First-principles data

PET-OMat-S (machine-learned potential) gives Na₂MgSe₂ (space group Ibam, #72) (+2.4% [001] uniaxial strain, lateral dimensions fixed) a strain-induced change in total energy of 1.408 meV per atom and a uniaxial stress σ (positive in tension) of 0.705 GPa.
SevenNet-0 (machine-learned potential) predicts that TiPt₃Si₃Ge (space group Pm, #6) (remark: doubtful: it relaxed to a cell whose proportions differ from the given one's by over 8%) has an atomic volume of 15.9 A^3/atom.
PBEsol predicts that AgIn (space group Pm, #6) (+1.6% (001) biaxial strain, out-of-plane dimension fixed) has a theoretical electronic band gap of 0.00 eV.
r2SCAN gives Hf₂TiGeO₈ (space group P2, #3) (under uniaxial strain of -0.75% in the [001] direction) an atomic volume of 12.3 A^3/atom.
PBEsol predicts that ordered Ga₁.₅Al₀.₅O₃ (space group R3, #146) (under uniaxial strain of +0.75% in the [0001] direction) has a strain-induced change in total energy of 0.456 meV per atom and a uniaxial stress σ (positive in tension) of 2.319 GPa.
Measurements on PrOI (P4/nmm) find a volume of 25.49 Å³/atom (diffraction). PBE predicts that PrOI (space group P4/nmm, #129) has an atomic volume of 27.8 A^3/atom.
PBE predicts that Al3As2Sb (space group I-4m2) has an elastic stiffness coefficient c13 of 44.05 GPa, an elastic stiffness coefficient c33 of 91.96 GPa, an elastic stiffness coefficient c44 of 44.46 GPa, a Poisson's ratio (Voigt–Reuss–Hill average) of 0.256, an empirically predicted hardness H_V of 5.327 GPa and a longitudinal sound velocity v_l (polycrystalline) of 5.312 km/s.
CHGNet 0.3.0 (machine-learned potential) predicts that HfSiO₄ (space group F-43m, #216) (under biaxial strain of -1% in the (111) plane) has a strain-induced change in total energy of 1.328 meV per atom and a mean biaxial stress (tension positive) of -0.942 GPa.
LDA predicts that CsRbIn₂BrCl₅ (space group Imm2, #44) has an atomic volume of 31.1 A^3/atom.
In experiments on unstrained ZnO (P63mc), the static permittivity is 9 (300 K, bulk). PBE predicts that rock salt ZnO (space group Fm-3m, #225) (applied [110]–[001] shear of +1.5%) has a static relative permittivity of 30.5.
PBEsol predicts that BaLaAlO₄ (space group I4mm, #107) has a theoretical electronic band gap of 2.65 eV.
PBE+U predicts that RbCdFeF₆ (space group Imma, #74) has an enthalpy of formation of -2.73 eV/atom.